Calculated properties

Calculations on C<sub>12</sub>H<sub>8</sub>Br<sub>2</sub>MnN<sub>4</sub> [Pnnm] with HSE06 yield a theoretical direct gap E<sub>g</sub>^dir of 2.82 eV.
Calculations on DyO<sub>2</sub>SeTb [P3m1] with r2SCAN (remark: 4f levels left out) yield a theoretical direct gap E<sub>g</sub>^dir of 2.84 eV.
Calculations on Cl<sub>6</sub>SnTh [P-31c] with HSE06 yield a theoretical direct gap E<sub>g</sub>^dir of 4.23 eV, a theoretical band gap with SOC of 3.87 eV and a theoretical direct gap E<sub>g</sub>,dir with spin-orbit coupling included of 4.05 eV.
Calculations on BiTaO<sub>4</sub> (bismuth orthotantalate) [I4<sub>1</sub>/a] with HSE06 yield a theoretical direct gap E<sub>g</sub>^dir of 4.80 eV, a theoretical band gap with SOC of 3.93 eV and a theoretical direct gap E<sub>g</sub>,dir with spin-orbit coupling included of 4.15 eV. In experiments on BiTaO4 (P-1), the band gap is 2.77 eV (powder, UV-visible diffuse reflectance). In experiments on BiTaO4 (phase not stated), the band gap is 2.7 eV.
Calculations on Cs<sub>3</sub>KO<sub>6</sub>Te<sub>2</sub> [P-3m1] with HSE06 yield a theoretical direct gap E<sub>g</sub>^dir of 4.75 eV, a theoretical band gap with SOC of 4.64 eV and a theoretical direct gap E<sub>g</sub>,dir with spin-orbit coupling included of 4.70 eV.
With HSE06, we obtain for CaS<sub>2</sub>Sn [P2<sub>1</sub>/c] a theoretical direct gap E<sub>g</sub>^dir of 1.45 eV, a theoretical band gap with SOC of 1.29 eV and a theoretical direct gap E<sub>g</sub>,dir with spin-orbit coupling included of 1.37 eV.
Calculations on NbO2F [Cc] with HSE06 yield a theoretical direct gap E<sub>g</sub>^dir of 3.80 eV and a theoretical band gap with SOC of 3.79 eV. Measurements on NbO2F (alloy, Pm-3m) find a band gap of 3.1 eV (diffuse reflectance) and a band gap of 3.2 eV.
Calculations on RbYSe2 [R-3m] with HSE06 yield a theoretical direct gap E<sub>g</sub>^dir of 3.62 eV, a theoretical band gap with SOC of 2.62 eV and a theoretical direct gap E<sub>g</sub>,dir with spin-orbit coupling included of 3.51 eV.
With r²SCAN+rVV10, we obtain for InGaS3 [P1] a theoretical direct gap E<sub>g</sub>^dir of 1.10 eV. In experiments on InGaS3 (P61), the band gap is 2.73 eV (imaging spectroscopic ellipsometry).
With HSE06, we obtain for I<sub>3</sub>Pr<sub>3</sub>Ru [P2<sub>1</sub>/m] (remark: 4f levels left out) a theoretical direct gap E<sub>g</sub>^dir of 0.38 eV.
Calculations on PScSe<sub>4</sub> [C2/m] with HSE06 yield a theoretical direct gap E<sub>g</sub>^dir of 1.61 eV and a theoretical band gap with SOC of 1.50 eV.
Calculations on La<sub>4</sub>CmN<sub>5</sub> [I4] with HSE06 yield a theoretical direct gap E<sub>g</sub>^dir of 0.85 eV.